DFT results

monoclinic Fr2Na3I5 in C2/m | HISS | electron effective mass 0.30 m0
tetragonal K2Ca2BiAs in P4mm | DFT (PBEsol) | min. optical phonon freq. at Γ (imag. as negative) 43.94 1/cm
orthorhombic LaEuPd6Au4 in Immm | DFT (r2SCAN) | density of electronic states g(E) within roughly 0.4 eV on either side of the Fermi level 0.973 states/eV per atom | spin polarization around the Fermi energy 58.53 % | G_VRH 49.57 GPa | VRH Young's modulus 131.6 GPa | maximum local spin moment 6.794 μB | Poisson's ratio from the Hill-averaged bulk and shear moduli 0.327
orthorhombic Ca2PdNiZn in Imm2 | DFT (r2SCAN) | volume per atom 20 Å3/atom
tetragonal Li3AgI4 in I-42m | LMBJ | electron effective mass 0.44 m0
Au | hybrid DFT (HSE06) | volume per atom 18 Å3/atom; vs experimental value: volume 16.96 Å³/atom (diffraction)
MgMoN2 in P63/mmc, +0.8% uniaxial strain along [11-20] | PET-OMat-S+D3(BJ) (machine-learned potential) | volume per atom 10 Å3/atom; vs experimental value: unstrained MgMoN2 (P63/mmc): volume 9.68 Å³/atom (298 K, diffraction)
orthorhombic HfTi2N2 in Immm | hybrid DFT (HSE06) | theoretical bandgap energy 0.0 eV
cubic LiSrZrAu in F-43m | DFT (PBEsol) (remark: without LO-TO splitting) | top zone-centre optical mode 289 1/cm
orthorhombic MgAl2Se4 in Cccm | DFT (PBEsol) | min. optical phonon freq. at Γ (imag. as negative) -69.14 1/cm
cubic Hf3TaCN3 in Pm-3m | SOGGA | min. optical phonon freq. at Γ (imag. as negative) 132.8 1/cm
orthorhombic Ga5P3As2 in Imm2 | PET-MAD-S 1.6+D3(BJ) (machine-learned potential) | E_f -0.5 eV per atom
GaSb, at 4.5 GPa | DFT (PBEsol) | volume per atom 27 Å3/atom
tetragonal Ti4HfRu in P4/mmm | DFT-LDA | E_f -0.2 eV per atom
cubic La3CoSn in Pm-3m, -1.6% biaxial strain in the (111) plane | hybrid DFT (HSE06) | min. optical phonon freq. at Γ (imag. as negative) 69.19 1/cm
antiperovskite Sr3SnO in Pm-3m, -1.6% uniaxial strain along [001] | MACE-MPA-0+D3(BJ) (machine-learned potential) | strain energy per atom 1.881 meV atom⁻¹ | applied uniaxial stress (σ > 0 for tension) -1.444 GPa